Calculated properties

Formula; Symmetry; Case; Method; Remark; Result; experiment
tetragonal KAgBr2; P4/mmm, no. 123; 1 + 1 superlattice; DFT-LDA; -; enthalpy of formation -1.20 eV per atom; -
tetragonal MnCo2Ga4; P4/mmm, no. 123; -; DFT-LDA; -; "DOS near E_F (about ±0.4 eV) 0.667 states/eV per atom; spin polarization near the Fermi level -24.88 %; largest local spin magnetic moment μ_spin 1.453 μ_B; magnetocrystalline anisotropy K per atom (K > 0 for an easy axis) 0.005 meV/atom; uniaxial magnetocrystalline anisotropy constant K_u (positive for easy axis) 0.058 MJ/m³; orbital contribution to the magnetic moment of the most magnetic element 0.035 μ_B"; -
monoclinic U2SbAsSe2; P2_1/m, no. 11; 2 + 2 superlattice; SevenNet-0 (machine-learned potential); -; enthalpy of formation -0.92 eV per atom; -
trigonal Na2SrS2; P-3m1, no. 164; -; r²SCAN; doubtful; hole conductivity effective mass (directional harmonic mean) 0.951 m0; -
V3Mo3Si2; R32; 1 + 1 superlattice; DFT-LDA; -; DOS near E_F (about ±0.4 eV) 0.518 states/eV per atom; -
SnAsSe3; -; two-dimensional crystal, two layers, turned 180°, Se over a deeper Se; HSE06+D3(BJ); -; DOS near E_F (about ±0.2 eV) 0.426 states/eV per atom; -
Te2Se; -; sheet, two layers, parallel, Te over Te; r²SCAN+rVV10; doubtful: a label or description may not fit the structure that was computed; ionization potential 5.83 eV; -
monoclinic GePoTe; P2_1/m, no. 11; -; HSE; -; theoretical bandgap energy 0.00 eV; -
InSb2; P6/mmm; -; DFT-LDA; -; mean atomic volume 26.7 Å^3/atom; -
hexagonal ScCuSi; P6_3/mmc, no. 194; -; optB88-vdW; -; theoretical bandgap energy 0.00 eV; -
ZnRuPt3; P2/c; 2 + 2 superlattice; SevenNet-0 (machine-learned potential); -; enthalpy of formation -0.07 eV per atom; -
tetragonal InVO4 (indium vanadate); I4_1/a, no. 88; -; SevenNet-0+D3(BJ) (machine-learned potential); -; mean atomic volume 11.2 Å^3/atom; InVO4 (Cmcm): volume = 13.53 Å³/atom (diffraction)
orthorhombic SrAuPb2; Cmcm, no. 63; -; GGA-PBEsol; -; mean atomic volume 29.6 Å^3/atom; -
orthorhombic SrLaCo; Cmcm, no. 63; -; BEEF-vdW; -; DOS near E_F (about ±0.4 eV) 1.405 states/eV per atom; -
orthorhombic Ta2Mo2CoIrRh2; Pmmm, no. 47; 1 + 1 superlattice; DFT-LDA; doubtful: it includes the strain energy of another functional's geometry; enthalpy of formation -0.30 eV per atom; -
MgMnW2O8; P2; 1 + 1 superlattice; HISS; not the ground state; m_e* 2.01 m0; -
Ba2La2Cu2Se3S3; P-1; 2 + 2 superlattice; HSE; -; "volumetric mass density 5.033 g cm⁻³; avg. NN distance r_NN 2.716 Å; cell length a 8.404 Å; b lattice parameter 8.944 Å; unit-cell edge length c 9.105 Å; average distance between each S atom and its closest neighbour 2.553 Å"; -
trigonal Ag2AlGaO4; P-3m1, no. 164; 1 + 1 superlattice; GGA-PBEsol; -; enthalpy of formation -1.65 eV per atom; -
In2BPBi2; I-4m2; -; HSE03; -; theoretical bandgap energy 0.00 eV; -
orthorhombic GeBi2S2Te2; Imm2, no. 44; -; PET-MAD-S 1.6 (machine-learned potential); -; enthalpy of formation -0.17 eV per atom; -
cubic BaSrRuNbO6; F-43m, no. 216; 1 + 1 superlattice; PBEsol+DMFT; -; "largest paramagnetic-state d-shell local moment at long times 0.820 μ_B; largest unscreened (instantaneous) d-shell local moment 1.405 μ_B; mass enhancement factor 3.003"; -
trigonal Ti3Mn3O; P31m, no. 157; 1 + 1 superlattice; PBEsol+DMFT; -; "largest paramagnetic-state d-shell local moment at long times 2.687 μ_B; largest unscreened (instantaneous) d-shell local moment 3.132 μ_B"; -
Pb2CdSnSe4; P2/m; -; GGA-PBEsol; -; mean atomic volume 26.3 Å^3/atom; -
WIr2Pt2; P4/m; 1 + 1 superlattice; PET-OMat-S (machine-learned potential); -; "VRH shear modulus G 144.4 GPa; VRH-averaged elastic modulus E 374.7 GPa; Poisson's ratio from the Hill-averaged bulk and shear moduli 0.297; longitudinal wave velocity of the polycrystalline aggregate 4.878 km/s; speed of sound (shear waves, polycrystal) 2.622 km/s; elastic-constant Debye temperature T_D 352.2 K"; -